Simulation summary

| crystal | symmetry | case | theory | remark | result | expt. |
|---|---|---|---|---|---|---|
| bcc molybdenum | - | under uniaxial strain of -0.5% in the [110] direction | LDA (VWN) | - | mean density of states in a window of roughly ±0.2 eV centred on E_F 0.633 states/eV per atom; average Fermi velocity 7.879 10⁵ m/s; polarization-averaged intraband plasma energy 8.694 eV; directionally averaged resistivity–mean free path product 5.968 10⁻¹⁶ Ω m² | Mo (Im-3m): product of resistivity and mean free path 6.2 10⁻¹⁶ Ω m² (film, 295 K, by Fuchs' model, Fuchs-Sondheimer fit of resistivity against thickness); unstrained Mo (Im-3m): plasma energy 7.46 eV (by Drude fit to optical constants) |
| Zr3NbGa2C2 | P3m1, No. 156 | - | HSEsol | - | mean density of states in a window of roughly ±0.2 eV centred on E_F 0.281 states/eV per atom | - |
| Li5Se | P-62m, No. 189 | fixed Ag5Se cell | HSE06 | - | mean density of states in a window of roughly ±0.2 eV centred on E_F 0.270 states/eV per atom | - |
| Mo2IrSi3 | P4/mmm | +1% biaxial strain in the (110) plane | HSE03 | - | mean density of states in a window of roughly ±0.2 eV centred on E_F 0.542 states/eV per atom; strain-induced change in total energy 2.445 meV per atom; mean in-plane stress σ_∥ (positive = tensile) 2.795 GPa | - |
| Pb2ZrNbO6 | R3m | - | HSE06 | doubtful: a missing or small moment may come from starting with too little spin, or none | mean density of states in a window of roughly ±0.2 eV centred on E_F 0.351 states/eV per atom | - |
| Cu2Al | P4/nmm, No. 129 | - | r²SCAN | - | mean density of states in a window of roughly ±0.2 eV centred on E_F 0.358 states/eV per atom; polarization-averaged intraband plasma energy 9.454 eV; Drude ħω_p (ab-plane component) 9.982 eV; Drude plasma energy ħω_p along the c axis 8.300 eV; directionally averaged resistivity–mean free path product 6.460 10⁻¹⁶ Ω m²; ρλ figure of merit for basal-plane transport 5.759 10⁻¹⁶ Ω m² | - |
| Mo2TiSi3 | Amm2, No. 38 | - | HSE06 | - | mean density of states in a window of roughly ±0.2 eV centred on E_F 0.082 states/eV per atom | - |
| YCo2NiB | P4/mmm, No. 123 | fixed YRh2NiB cell | HSE06 | - | mean density of states in a window of roughly ±0.2 eV centred on E_F 0.321 states/eV per atom; spin polarization near the Fermi level -24.45 %; largest atomic spin magnetic moment 2.046 μB | - |